formula, space group, case, functional, remark, result, experiment
W₂PtNi, #47, -, EAM (force field), -, lowest zone-center optical phonon frequency (negative if imaginary) 32.85 cm-1, -
Al₄P₃N, #215, -, PBE+D3, -, lowest zone-center optical phonon frequency (negative if imaginary) 152.5 cm-1, -
titania, #154, biaxially strained by +1.6% in the (0001) plane, PBEsol, -, lowest zone-center optical phonon frequency (negative if imaginary) 36.17 cm-1, -
ordered HgS₀.₅Te₀.₅, #186, -, PBEsol+D3(BJ), -, lowest zone-center optical phonon frequency (negative if imaginary) 10.32 cm-1, -
rock-salt TiN, Fm-3m, -3% biaxial strain in the (001) plane, PET-MAD-S 1.6 (machine-learned potential), -, lowest zone-center optical phonon frequency (negative if imaginary) 517.2 cm-1, -
HgZnSeTe, R3m, -1% biaxial strain in the (10-10) plane, PBEsol, -, lowest zone-center optical phonon frequency (negative if imaginary) 22.08 cm-1, -
CoNiSi₄, #123, biaxially strained by -1.5% in the (001) plane, PBEsol, -, lowest zone-center optical phonon frequency (negative if imaginary) 195.2 cm-1, -
ordered W₀.₅Mo₀.₅SSe, #187, biaxially strained by +0.5% in the (0001) plane, GFN1-xTB (tight binding), doubtful: it relaxed to a cell whose proportions differ from the given one's by over 8%, lowest zone-center optical phonon frequency (negative if imaginary) 23.75 cm-1, -
zinc-blende silicon carbide, -, [001] axis strained uniaxially by -2.4%, EDIP (force field), -, lowest zone-center optical phonon frequency (negative if imaginary) 1078 cm-1, -
zirconium orthosilicate, #65, -, LDA+U, -, lowest zone-center optical phonon frequency (negative if imaginary) 129.0 cm-1, -
Al₄As₂NSb, #6, -, PET-OMat-S (machine-learned potential), -, lowest zone-center optical phonon frequency (negative if imaginary) 68.84 cm-1, -
alpha-sodium metaaluminate, #166, biaxially strained by -1.2% in the (0001) plane, PBE, -, lowest zone-center optical phonon frequency (negative if imaginary) 195.4 cm-1; mean clamped-ion dielectric constant 2.947; directionally averaged long-wavelength refractive index 1.717; birefringence Δn (n_e − n_o) -0.056, unstrained NaAlO2 (Pna21): refractive index 1.566 (at 589 nm)
RbAgBr₂, #164, -, PET-OMat-S (machine-learned potential), -, lowest zone-center optical phonon frequency (negative if imaginary) 39.78 cm-1, -
2H-cuprous aluminate, -, biaxially strained by -1.2% in the (0001) plane, r2SCAN, -, lowest zone-center optical phonon frequency (negative if imaginary) 77.23 cm-1; mean clamped-ion dielectric constant 5.331, "unstrained CuAlO2 (R-3m): electronic permittivity 5.1 (single crystal, in the basal plane, fit to refractive-index dispersion from interference fringes)"
Zr₂SiN₄, #6, -, SevenNet-l3i5+D3(BJ) (machine-learned potential), doubtful: it relaxed to a cell whose proportions differ from the given one's by over 8%, lowest zone-center optical phonon frequency (negative if imaginary) 59.64 cm-1, -
SnGe₂O₆, #21, -, PBE, -, lowest zone-center optical phonon frequency (negative if imaginary) -110.5 cm-1, -
Al4P3As, Amm2, -, LDA, -, lowest zone-center optical phonon frequency (negative if imaginary) 82.71 cm-1, -
Al4PAs2Sb, R3m, -, MACE-MPA-0 (machine-learned potential), -, lowest zone-center optical phonon frequency (negative if imaginary) 53.50 cm-1, -
stannite-type Cu₂HgGeS₄, -, biaxially strained by +1.5% in the (001) plane, r2SCAN, -, lowest zone-center optical phonon frequency (negative if imaginary) 43.82 cm-1, -
ThPt₂Si₂, #139, using the ThNi₂Si₂ cell parameters, PBEsol, -, lowest zone-center optical phonon frequency (negative if imaginary) 78.13 cm-1, -
CoNi3Si8, Pmmm, -, PBE, -, lowest zone-center optical phonon frequency (negative if imaginary) 116.4 cm-1, -
Zr₂SnTiO₈, #121, -, r2SCAN, -, lowest zone-center optical phonon frequency (negative if imaginary) 89.30 cm-1, -
K4ScTaCl12, R-3m, -, PET-MAD-S 1.6 (machine-learned potential), -, lowest zone-center optical phonon frequency (negative if imaginary) -57.83 cm-1, -
Cd4ZnS2Te3, R3m, -, PET-OMat-S (machine-learned potential), -, lowest zone-center optical phonon frequency (negative if imaginary) 21.89 cm-1, -